r²SCAN predicts that cubic strontium fluoride (space group Fm-3m, No. 225) has a cell volume per atom of 16.2 Å³/atom. In the lab, SrF2 (Fm-3m) shows a volume of 15.54 Å³/atom (diffraction).
PBEsol gives Sn2GeSeTe2 (space group P3m1, No. 156) a unit-cell parameter a of 4.260 Å and a lattice parameter c of 10.66 Å.
HSE06 gives the neutral V_C defect in wurtzite silicon carbide (36-atom supercell at +1.5% (0001) epitaxial strain) a calculated largest spacing between adjacent energy levels near the Fermi level of 2.025 eV and a calculated HOMO-LUMO gap of 0.000 eV. Experiment gives undoped SiC (2H, P63mc) a band gap of 3.2 eV.
RPBE gives Pt substituting for Cu in MgCu2 (space group Fd-3m) (1 in 16) (remark: doubtful: it includes the strain energy of another functional's geometry) a substitution energy E_sub of -1.14 eV.
r²SCAN predicts that the F_O defect in cubic perovskite strontium titanate (1 of 24 replaced) has a calculated largest spacing between adjacent energy levels near the Fermi level of 2.362 eV and a calculated HOMO-LUMO gap of 0.000 eV. Experimentally, undoped SrTiO3 (Pm-3m) has a band gap of 3.2 eV (powder, photoelectrochemical photocurrent spectrum).
r²SCAN predicts that the neutral V_Si defect (site 4 of 7) in ordered Sn0.125Si0.875C (space group Pm, No. 6) (supercell size: 32 atoms, reference: pure elements) has a ΔE_f of 7.08 eV.
r²SCAN gives chromium(II,III) fluoride (space group C2/c, No. 15) a unit-cell parameter a of 7.825 Å, a b-axis lattice constant of 7.414 Å and a lattice parameter c of 7.115 Å. Experimentally, it has a = 7.753, b = 7.523, c = 7.448 Å (2 K, neutron powder diffraction, on the paper's own axes).
SevenNet-0 (machine-learned potential) predicts that ordered Sn0.125Ge0.125Si0.75O2 (space group C2, No. 5) has a Voigt–Reuss–Hill shear modulus of 28.41 GPa, an isotropic Young's modulus in the Voigt–Reuss–Hill (VRH) scheme of 51.47 GPa, a maximum phonon frequency at Γ (simulation cell) of 1165 cm^-1 and a ΔH_mix relative to GeSi3O8 (C2) and SnSi3O8 (C2) of 0.531 meV atom⁻¹.
PBE predicts that the (11-20) surface of Y2ScAlN4 (space group R3m) (4.9 Å film) has an E_surf of 2.27 J m⁻².
LDA predicts that PtPd2Ni (space group R3m, No. 160) (remark: doubtful) has a near-Fermi-level density of states (DOS, window half-width ≈ 0.4 eV) of 1.399 states/eV per atom.
HSE06 gives the Sn_Bi defect in NaBiTe2 (space group R-3m, No. 166) (1 of 7 replaced) a calculated largest spacing between adjacent energy levels near the Fermi level of 0.730 eV, a calculated HOMO-LUMO gap of 0.211 eV, a total magnetic moment per cell of 1 μ_B and a maximum spin magnetic moment on a single atom of 0.175 μ_B.
PBE+D3(BJ) predicts that a sheet of WSTe (space group P-3m1) (1 layer) (remark: doubtful) has an ionisation energy of 5.74 eV.
PW91 predicts that the Sb_Si defect in YNi2Si2 (space group I4/mmm, No. 139) (1 of 10 replaced) (remark: doubtful: it includes the strain energy of another functional's geometry) has a substitution energy E_sub of 1.11 eV.
PBE gives Cd3CoSe4 (space group Amm2, No. 38) a maximum spin magnetic moment on a single atom of 2.318 μ_B.
HSE06@PBE gives a neutral Se vacancy (site 4 of 4) in Cd3SSe2 (space group P3m1) (36-atom cell) (remark: doubtful) a calculated largest spacing between adjacent energy levels near the Fermi level of 1.681 eV.
LDA gives GeBi2Se2Te2 (space group R3m, No. 160) a calculated energy band gap of 0.21 eV.
LDA predicts that AgCu (space group P3m1) has a near-Fermi-level density of states (DOS, window half-width ≈ 0.2 eV) of 0.283 states/eV per atom and an average Fermi velocity of 11.38 10⁵ m/s.
AM05 predicts that the CoNiSi2(001) surface (space group P2_1, No. 4) (13.3 Å thick layer) has a near-Fermi-level density of states (DOS, window half-width ≈ 0.2 eV) of 0.478 states/eV per atom.
PET-OMat-S (machine-learned potential) gives face-centered cubic tin a cell volume per atom of 28.0 Å³/atom. In experiments on Sn (I41/amd), the volume is 27.05 Å³/atom (diffraction).
r²SCAN gives the RbInTe2(101) surface (space group I4/mcm, No. 140) (11.3 Å thick layer) an E_surf of 0.32 J m⁻².
PBEsol+D3 gives the Sn2F3I(110) surface (space group Cmcm, No. 63) (4.1 Å thick layer) a calculated energy band gap of 2.90 eV.
MACE-MPA-0 (machine-learned potential) gives the neutral Fe_Al defect (14-fold site) in ThFe4Al8 (space group C2/m, No. 12) (supercell size: 26 atoms, reference: pure elements) a ΔE_f of 0.86 eV.
HSE06 predicts that the neutral V_Bi defect (site 1 of 3) in a sheet of Bi3SbTe6 (simulation box of 20 atoms) (remark: doubtful: the run may have ended in a false, metastable or unconverged electronic or spin state) has a calculated largest spacing between adjacent energy levels near the Fermi level of 0.360 eV, a calculated HOMO-LUMO gap of 0.000 eV, a total magnetic moment per cell of 0.000 μ_B and a maximum spin magnetic moment on a single atom of 0.000 μ_B.
WC predicts that the (11-20) surface of Y2ScAlO6 (space group P-6m2) (3.5 Å film) has an ionisation energy of 5.79 eV.
revPBE gives Na2TaNbO6 (space group P4/mmm) an E_f of -2.49 eV/atom.
SevenNet-0 (machine-learned potential) gives the neutral S_Sb defect in costibite (cobalt antimony sulfide) (supercell size: 24 atoms, reference: pure elements) a ΔE_f of 0.14 eV.
PBE gives the P_Se defect in ordered Cd0.5Zn0.5Se0.25Te0.75 (space group R3m, No. 160) (1 of 4 replaced) a unit-cell parameter a of 4.415 Å, a lattice parameter c of 43.86 Å, a ⟨d⟩ from the doped site to its 4 NNs of 2.515 Å and a relative change in volume per atom of -1.142 %.
PBEsol predicts that the tetragonal tungsten disilicide(110) surface (space group I4/mmm, No. 139) (13.6 Å thick layer) has a mean nearest-neighbour (NN) spacing of 2.544 Å, a film thickness t from the outermost nuclear positions of 11.42 Å and a closest atom–atom distance of 2.493 Å.
PBE gives the (010) surface of RhCo2 (space group Immm) (9.0 Å film) a near-Fermi-level density of states (DOS, window half-width ≈ 0.2 eV) of 1.410 states/eV per atom, a spin polarization near E_F of -58.59 % and a maximum spin magnetic moment on a single atom of 1.973 μ_B.
PBE0@PBE predicts that the neutral Cd_S defect in CdBe3SSe3 (space group R3m, No. 160) (simulation box of 32 atoms) has a calculated largest spacing between adjacent energy levels near the Fermi level of 2.010 eV, a calculated HOMO-LUMO gap of 1.556 eV and a maximum spin magnetic moment on a single atom of 0.129 μ_B.
PBEsol gives La2MnGa6 (space group Fm-3m) (remark: without LO-TO splitting) a top zone-centre optical mode of 242 cm^-1.
revPBE predicts that Mn2AlSb (space group P2_1, No. 4) has a magnetic moment per atom of 1.10 μ_B/atom.